{"compound": "GaS", "system": "2D slab", "method": "HSE06@PBE", "computed min. direct gap [eV]": 3.332}
{"compound": "InAs", "method": "PBE0", "computed min. direct gap [eV]": 0.754, "measured": "band gap = 0.35 eV (cubic, 293 K)"}
{"compound": "NaLiLa2Hf4O12", "space_group": "P1", "system": "on the lattice of NaLiLa2Ti4O12", "method": "PBEsol+U", "computed min. direct gap [eV]": 3.463}
{"compound": "GeSb2Te4", "system": "2D slab", "method": "HSE06@PBE", "computed min. direct gap [eV]": 0.913}
{"compound": "Ga3P2N", "space_group": "Cc", "method": "DFT-PBEsol", "computed min. direct gap [eV]": 0.894}
{"compound": "ordered SnS1.5Se0.5", "space_group": "P3m1", "system": "under biaxial strain of -1.5% in the (11-20) plane", "method": "PBE0@PBE", "computed min. direct gap [eV]": 2.413}
{"compound": "ordered In0.5Ga0.25Al0.25P", "space_group": "Pmm2", "method": "DFT-HSE06", "computed min. direct gap [eV]": 2.247}
{"compound": "ordered Sc0.4In0.4Ga0.2N", "space_group": "R3m", "system": "+1% biaxial (0001) strain at constant perpendicular cell length", "method": "DFT (LDA)", "computed min. direct gap [eV]": 1.378}
{"compound": "CsAgPb2Br6", "space_group": "P4/mmm", "method": "DFT-r2SCAN", "computed min. direct gap [eV]": 1.885}
{"compound": "Y2InGa3N6", "space_group": "P31m", "system": "-1% biaxial strain in the (0001) plane", "method": "HSE06@PBE", "computed min. direct gap [eV]": 2.528}
{"compound": "ordered PbZr0.5Ti0.5O3", "space_group": "P4/mmm", "method": "r²SCAN+rVV10", "computed min. direct gap [eV]": 2.705}
{"compound": "ordered LiTa0.5Nb0.5O3", "space_group": "R3", "system": "uniaxially strained by -1.5% along [0001]", "method": "HSE06@PBE", "computed min. direct gap [eV]": 5.543}
{"compound": "defect chalcopyrite HgIn2Se4", "method": "DFT-PBE", "computed min. direct gap [eV]": 0.623, "measured": "band gap = 1.45 eV"}
{"compound": "Ba3ZrTi2O9", "space_group": "Amm2", "system": "under biaxial strain of -1% in the (001) plane", "method": "HSE06+D3(BJ)-ATM", "computed min. direct gap [eV]": 3.706}
{"compound": "WMoS2Se2", "space_group": "P-6m2", "method": "optB88-vdW", "computed min. direct gap [eV]": 0.447, "measured": "WMoS2Se2 (alloy, P63/mmc): optical gap = 1.74 eV (nanostructure, UV-Vis absorbance)"}
{"compound": "In2O3", "space_group": "C2/m", "method": "HSE06@PBE", "computed min. direct gap [eV]": 2.479, "measured": "In2O3 (cubic bixbyite, Ia-3): band gap = 2.9 eV"}